r2SCAN+rVV10 gives InNbBr6 (P312) a G of 7 GPa and a modulus of elasticity in tension of 17 GPa.
HSE06+D3 predicts that Cd₂AsI (Pmma, no. 51) has a calculated electronic band gap of 1.85 eV.
r2SCAN meta-GGA predicts that tetragonal KN₃ (I4/mcm, no. 140) has a formation enthalpy of -0.19 eV per atom. Measurements on it find a formation enthalpy of 1.381 kJ/mol, or 0.003577 eV/atom (thermochemical measurement).
r2SCAN meta-GGA predicts that orthorhombic LaScO₃ (Pnma, no. 62) has a formation enthalpy of -3.83 eV per atom.
r2SCANh gives LaScNb6O12 (P-31m) a mean atomic volume of 12.7 Å3/atom.
r2SCAN+rVV10 predicts that Cs₂Cd₃SnSe₆ (C2/c, no. 15) has a mean atomic volume of 33.1 Å3/atom.
r2SCAN+rVV10 predicts that GeSi (Pnma) has a formation enthalpy of 0.02 eV per atom.
r2SCAN, of the electrons alone, at long wavelengths gives α-quartz SiO2 (P3221) a Δn of 0.009 and an optical index n of 1.543. Measurements on SiO2 (P3221) find a size of the birefringence of 0.009 (quartz, approximate value) and a refractive index of 1.55 (quartz, rounded).
r2SCAN+rVV10 gives CdI2-type SiS2 (P-3m1) a density of 2.79 g/cm3, an energy relative to the most stable decomposition products of 98 meV/atom and an atomisation energy per atom of 4.31 eV per atom. Measurements on SiS2 (Ibam) find a cohesive energy of 4.21 eV per atom (heats of formation). Measurements on SiS2 (orthorhombic, Ibam) find a density of 2.04 g/cm³.
r2SCAN meta-GGA predicts that Y₃N₂ (Pnma, no. 62) has a net spin moment of 0.00 Bohr magnetons per atom.
phonons alone in r2SCAN, at 300 K predicts that Ni5Be4Si2 (P-3m1) has an electronic mean free path ℓ at T = 300 K calculated with r²SCAN of 12.5 nm.
HSE06 with independent particles, at long wavelengths gives FeF3 (P6322) (wavelength: 193) a zero-frequency refractive index n(0) from HSE06 bands in the IPA of 1.59 and a long-wavelength birefringence in the independent-particle approximation with HSE06 bands of 0.028. When FeF3 (rhombohedral, R-3c) is measured, the refractive index is 1.54 (single crystal, at 525 nm).
r2SCAN meta-GGA gives the (111) surface of Bi₂GeO₅ (Cmc2₁, no. 36) a surface formation energy of 0.87 J/m².
Boltzmann equation in the hybrid HSE06 gives Lu₇BiMo₄O₂₄ (P2, no. 3) (temperature: 300) a mean phonon thermal conductivity at 300 K from Boltzmann transport with the HSE06 hybrid functional of 1.39 W/(m·K), a lattice contribution to the thermal conductivity at 300 K, minimized over direction (Boltzmann equation, HSE06 hybrid functional) of 1.21 W/(m·K), a ratio of maximum to minimum directional lattice thermal conductivity at 300 K from the Boltzmann transport equation with HSE06 of 1.22, an average phonon linewidth as a percentage of frequency at 300 K from a BTE calculation at the HSE06 level of 4.53 % and a relative coherence contribution to the lattice thermal conductivity at 300 K (BTE, HSE06) of 45.27 %.
r2SCAN meta-GGA gives the (121) surface of perovskite CaRuO₃ a work function φ of 4.63 eV.
r2SCAN meta-GGA gives Nb2B2C (R-3m) a net spin moment of 0.00 Bohr magnetons per atom.
HSE06 hybrid DFT gives Sr₂AgInP₂H₂ (P-4m2, no. 115) a calculated Eg (direct) of 1.20 eV.
r2SCAN+U predicts that Ra2BaCoO4(O2) (P-1) has a mean atomic volume of 18.3 Å3/atom.
Boltzmann equation in r2SCAN predicts that Mg2CdV2O8 (Cmce) has a wave-like tunneling fraction of the lattice thermal conductivity at 300 K calculated with r2SCAN of 12 %, a max-to-min anisotropy ratio of the phonon thermal conductivity at 300 K from r²SCAN BTE calculations of 1.21, a lattice contribution to the thermal conductivity along the least conducting axis at 300 K, calculated by solving the BTE with the r²SCAN functional of 3.73 W/(m·K), a r2SCAN average phonon linewidth-to-frequency ratio at 300 K of 2.4 % and a r2SCAN BTE lattice thermal conductivity at 300 K, averaged over x, y and z of 4.08 W/(m·K).
r2SCAN meta-GGA gives CaLaC4 (P4/mmm) a net spin moment of 0.00 Bohr magnetons per atom.
r2SCAN meta-GGA predicts that BeAl₄S₇ (C2, no. 5) has a mean atomic volume of 20.2 Å3/atom.
r2SCAN with the gap of HSE06, with independent particles predicts that GaAl₆Sb₇ (P6₃, no. 173) has a maximum principal index of refraction at λ = 1310 nm of 3.32.
r2SCAN meta-GGA predicts that Ta₃CuAl₂C (Fd-3m, no. 227) has a formation enthalpy of -0.53 eV per atom.
r2SCAN meta-GGA predicts that PaMnGe (C2/m) has a formation enthalpy of -0.37 eV per atom.
HSE06 hybrid DFT gives CrWO₄ (C2/m, no. 12) a calculated Eg (direct) of 2.02 eV.
r2SCAN meta-GGA gives SrBi6S4 (R-3m) a G of 15 GPa and a modulus of elasticity in tension of 39 GPa.
AMSET without the carriers' screening of phonons (r2SCAN's bands fitted to HSE06's, with spin-orbit coupling) gives Sn6As7P (C2) (temperature: 900, bands: hse06, carriers: holes, doping: 19) a 1/τ_POP (holes, pure crystal, 900 K) of 39.4 per ps and a thermoelectric power from AMSET for 10¹⁹ holes/cm³ at 900 K of 525 μV K⁻¹.
Meep, on r2SCAN with the gap of HSE06 predicts that Li₂MgSiTe₄ (I-4, no. 82) has a wire-grid polarizer extinction ratio at 248 nm of 49.8 dB and a wire-grid polarizer transmittance at 248 nm of 40 %.
r2SCANh predicts that ZnMoN₂ (P6₃/mmc, no. 194) has a calculated electronic band gap of 1.29 eV.
r2SCAN+rVV10 gives MgAs₄ (P4₁2₁2, no. 92) (temperature: 300) a largest eigenvalue of κ_lat (r2SCAN, phonon BTE, T = 300 K) of 3.69 W/(m·K), an isotropic average of the lattice thermal conductivity tensor at 300 K without isotopic disorder (phonon Boltzmann equation, r2SCAN meta-GGA) of 3.43 W/(m·K), a four-phonon (4ph) share of scattering among the phonons responsible for heat transport at 300 K from the Peierls–Boltzmann equation in r2SCAN of 6.1 %, a κ-weighted median phonon MFP (r2SCAN, BTE, 300 K) of 50.3 nm, a lattice contribution to the thermal conductivity along a at 300 K (Boltzmann transport, r2SCAN functional) of 3.69 W/(m·K) and a b-axis κl at T = 300 K obtained by solving the BTE with the r²SCAN functional of 3.69 W/(m·K).
G0W0 from r2SCAN predicts that BaNb₃S₆ (P-62m, no. 189) has a reduction in band dispersion at EF by G₀W₀ corrections to r²SCAN of -4 %, a r2SCAN+G0W0 occupied QP bandwidth of 0.79 eV and a G_0W_0(r²SCAN) QP spectral weight Z at the Fermi energy of 0.61.
r2SCAN meta-GGA gives the (101) surface of Y2Sc2Te3Se2S2 (P2/m) a surface formation energy of 0.33 J/m².